Calculated properties

CdTeMoO6 (space group #113), +3% uniaxial deformation along [110] | PBE0 | calculated band gap E_g 5.01 eV; vs observed: unstrained CdTeMoO6 (tetragonal, P-421m): band gap 3.59 eV
Cr2P2O7 (chromium(II) diphosphate) (space group #12) | DFT (PBEsol) | calculated band gap E_g 0.80 eV
MgCdScN (space group #11), Pm ordered phase, 56% dissimilar pairs | HISS | calculated band gap E_g 0.00 eV
ZrOI2 (space group R3m) | MS0 | calculated band gap E_g 1.13 eV
Cd3Zn2Se3Te2 (space group #8), -2.25% uniaxial deformation along [100] | vdW-DF-cx | calculated band gap E_g 0.54 eV
MgGaSiN3 (space group #9) | HSE06 hybrid DFT | calculated band gap E_g 4.92 eV
trirutile magnesium tantalate, biaxially strained by -4.5% in the (001) plane, cell otherwise fixed | HSE06 hybrid DFT | calculated band gap E_g 4.80 eV; vs observed: unstrained MgTa2O6 (P42/mnm): band gap 4.28 eV (absorption edge in optical transmission)
PbO2 (space group I41/amd), +3% biaxial strain in the (100) plane, other dimensions held | HSE06 hybrid DFT (remark: doubtful) | calculated band gap E_g 0.48 eV; vs observed: unstrained PbO2 (β, P42/mnm): optical gap 1.7 eV